First-principles data

MACE-MPA-0 (machine-learned potential) gives YInAl2O6 (P-3m1) a volume of 12 Å³/atom.

PET-OMat-S (machine-learned potential) predicts that Pb2ScTaS6 (C2/m) has a volume of 23 Å³/atom.

PET-MAD-S 1.6 (machine-learned potential) gives cubic tin sulfide SnS₂ (Fd3̄m) (+1% uniaxial strain along [110]) a volume of 24 Å³/atom.

optB88-vdW gives orthorhombic iridium germanide IrGe (Pnma) (+0.5% biaxial strain in the (001) plane) a volume of 16 Å³/atom. Measurements on unstrained IrGe (Pnma) find a volume of 15.37 Å³/atom (diffraction).